Simulation summary

Compound; Symmetry; System; Functional; Remark; Mean atomic volume [A^3/atom]; experiment
BaNiGaF7; C2/c; -; PBE+U; -; 13.9; -
Co2PdNiAs2; P-62m; -; GGA-PBE; -; 13.1; -
HfZrSe4; P-4m2; -; GGA-PBEsol; -; 23.1; -
In2TeSe; P63mc; -; DFT-LDA; -; 30.7; -
MnPt6Ni5; P4/mmm; +2% biaxial strain in the (001) plane; PET-OMat-S (machine-learned potential); -; 13.6; -
In2B2P3As; Pmm2; -; GGA-PBEsol; -; 18.1; -
SnTiO4; Pmn21; -; GGA-PBE; -; 11.6; -
GaCI; P-3m1; -; rev-vdW-DF2; -; 19.9; -
PbZn2PAs; P4mm; -; GGA-PBE; -; 24.1; -
zinc-blende GaAs; -; +2% uniaxial strain parallel to [110]; GFN1-xTB (tight binding); -; 24.3; unstrained GaAs (F-43m): volume = 22.59 Å³/atom (diffraction)
HfZrO4; Pc; -; SevenNet-l3i5 (machine-learned potential); -; 11.5; -
Pd2GeSi; P21; (001) biaxial strain, ε = -0.8%; PET-OMAD-S (machine-learned potential); doubtful: it relaxed to a cell whose proportions differ from the given one's by over 8%; 14.7; -